Measurements on Nd2O3 (P321) find a volume of 15.35 Å³/atom (diffraction).
Q: What does rigid-ion Morse (force field) give for trigonal Nd₂O₃ (neodymium oxide) (space group P-3m1)?
A: The cell volume per atom is 15.7 Å^3/atom.

Q: What does PBE+D3(BJ) give for monoclinic Bi₂Sb₂Se₃Te₃ (space group Cm) (-1% [010] uniaxial strain)?
A: The energy relative to the unstrained structure is 0.526 meV atom⁻¹ and the longitudinal stress in uniaxial tension (+) or compression (−) is -0.559 GPa.

Task: estimate the PET-MAD-S 1.6+D3(BJ) (machine-learned potential) result for Sr2H2ClBr (space group P4mm) (+0.8% uniaxial strain along [100]).
Answer: energy relative to the unstrained structure 0.215 meV atom⁻¹ and longitudinal stress in uniaxial tension (+) or compression (−) 0.437 GPa

Q: What does DFT-LDA give for monoclinic MnFe₇ (space group P2/m) ((001) plane strained biaxially by +3%, remaining dimensions unchanged)?
A: The electronic DOS in a window of about ±0.2 eV centered on the Fermi energy is 1.077 states/eV per atom, the spin polarization near E_F is 41.70 % and the maximum site-projected spin moment is 2.321 μB.

Task: estimate the HSE06@PBE result for ZrF4 (space group P2/c).
Answer: computed minimum direct band gap 8.352 eV

Q: What does rev-vdW-DF2 give for monoclinic WMo₃O₁₂ (space group Pm) (-2.4% [100] uniaxial strain)?
A: The cell volume per atom is 12.7 Å^3/atom.

As measured, Ru (P63/mmc) has a volume of 13.55 Å³/atom (diffraction).
Q: What does DFT (PBE) give for Ru (space group Fm-3m)?
A: The cell volume per atom is 13.9 Å^3/atom.

Task: estimate the DFT (PBEsol) result for orthorhombic BaSrZr₂O₆ (space group Amm2) (biaxially strained by +1% in the (001) plane).
Answer: electron effective mass m* 0.54 m₀

Task: estimate the PET-OMAD-S (machine-learned potential) result for Ti8C5 (space group R-3m).
Answer: cell volume per atom 12.1 Å^3/atom

Task: estimate the DFT (PBE) result for trigonal BaAg₂Se₂ (space group P-3m1).
Answer: cell volume per atom 27.3 Å^3/atom

Q: What does DFT (PBE) give for tetragonal Ca₂TlTaO₆ (space group P4/mmm) (lattice fixed to that of Ca₂InTaO₆)?
A: The nearest-neighbor distance averaged over all atoms is 2.130 Å and the mean distance d_avg of the 6 nearest atoms from the Tl site is 2.096 Å.

Q: What does AM05 give for tetragonal hafnium oxide ((001) plane strained biaxially by +4.5%, remaining dimensions unchanged) (remark: doubtful)?
A: The direction-averaged hole mass m_h (harmonic mean) is 1.355 m₀.

Q: What does DFT (PBE) give for orthorhombic AlB₂P₃ (space group Cmc2₁) (under 16 GPa)?
A: The cell volume per atom is 12.8 Å^3/atom.

Task: estimate the DFT (PBE) result for tetragonal Cd₄CI₄ (space group I4/mmm) (remark: doubtful).
Answer: electronic DOS in a window of about ±0.2 eV centered on the Fermi energy 0.130 states/eV per atom

Q: What does DFT (PBE) give for trigonal LuF₃ (lutetium fluoride) (space group P-3m1) ((0001) plane strained biaxially by +2.4%, remaining dimensions unchanged)?
A: The direction-averaged hole mass m_h (harmonic mean) is 2.485 m₀, the energy relative to the unstrained structure is 8.821 meV atom⁻¹ and the mean in-plane normal stress in the tension-positive convention is 4.732 GPa.

Q: What does DFT (PBE) give for monoclinic TaNb₃As₂Sb₂ (space group Cm)?
A: The formation energy is -0.35 eV per atom.

Q: What does DFT-LDA give for hexagonal Ni₆GaSn (space group P-6m2)?
A: The computed bandgap energy is 0.00 eV.

Q: What does PET-OMat-S (machine-learned potential) give for monoclinic MnFe₂Co (space group P2/m)?
A: The cell volume per atom is 11.3 Å^3/atom.

Task: estimate the DFT (PBE) result for TaNb2CN2 (space group Cm).
Answer: length of lattice vector a 7.734 Å, cell length b 2.989 Å, cell length c 5.924 Å, ρ_calc 10.12 g/cm³, nearest-neighbor distance averaged over all atoms 2.236 Å and interaxial angle β in the conventional cell 102.9 deg

Experiment gives unstrained NbN (Fm-3m) a band gap of 0 eV (a metal, no gap).
Q: What does DFT (PBEsol) give for anti-NiAs-type niobium nitride (biaxially strained by +0.5% in the (0001) plane)?
A: The computed bandgap energy is 0.00 eV.

Q: What does PBE+rVV10L give for trigonal Ta₄CN (space group P31m)?
A: The electronic DOS in a window of about ±0.4 eV centered on the Fermi energy is 0.330 states/eV per atom.

Task: estimate the MACE-MPA-0 (machine-learned potential) result for monoclinic Hf₂TiCrN₄ (space group P2/m).
Answer: modulus of rigidity (Hill average) 102.3 GPa, Young's modulus (Voigt–Reuss–Hill average) 264.6 GPa, ν (Hill average) 0.293, aggregate compressional wave velocity V_P 5.852 km s⁻¹, polycrystalline transverse sound velocity 3.164 km s⁻¹ and θ_D from the mean sound velocity 481.4 K

Task: estimate the DFT (PBEsol) result for cubic MgCoO₃ (space group Pm-3m).
Answer: cell volume per atom 9.7 Å^3/atom

Q: What does PBE+D3(BJ) give for trigonal W₃SnS₅Se₃ (space group P3m1) (-4.5% [11-20] uniaxial strain)?
A: The computed bandgap energy is 0.00 eV.

Task: estimate the PET-MAD-S 1.6 (machine-learned potential) result for cubic PtPdSi (space group F-43m) (biaxially strained by -1.5% in the (001) plane).
Answer: cell volume per atom 15.2 Å^3/atom

Task: estimate the DFT (PBE) result for rutile-type vanadium(II) fluoride.
Answer: lowest optical phonon frequency at Γ (imaginary shown as negative) 66.08 cm⁻¹

Q: What does SevenNet-0 (machine-learned potential) give for rhombohedral ZrTiN₂ (space group R-3m) (biaxially strained by -1.2% in the (0001) plane)?
A: The energy relative to the unstrained structure is 3.095 meV atom⁻¹ and the mean in-plane normal stress in the tension-positive convention is -3.805 GPa.

Task: estimate the DFT (PBEsol) result for NiSe (space group P63/mmc) (on the lattice of NiS).
Answer: magnetic moment 0.00 μB/atom

Q: What does DFT (PBE) give for tetragonal Ti₃TaNb₄Ru₈ (space group P4mm) (biaxially strained by +0.5% in the (100) plane) (remark: doubtful)?
A: The energy relative to the unstrained structure is 0.730 meV atom⁻¹.

Task: estimate the LAK result for orthorhombic TaNb₂P₃ (space group Immm).
Answer: electronic DOS in a window of about ±0.2 eV centered on the Fermi energy 0.615 states/eV per atom

Q: What does DFT (PBEsol) give for orthorhombic PdNiGe₂ (space group Pmn2₁) (biaxially strained by -2.4% in the (001) plane)?
A: The longest center-to-vertex distance in the Ge coordination polyhedron is 2.818 Å and the strain component in the direction normal to (001) is 3.097 %.

Q: What does PBE+U give for orthorhombic NaMnNO₄ (space group Pnma)?
A: The maximum site-projected spin moment is 4.620 μB.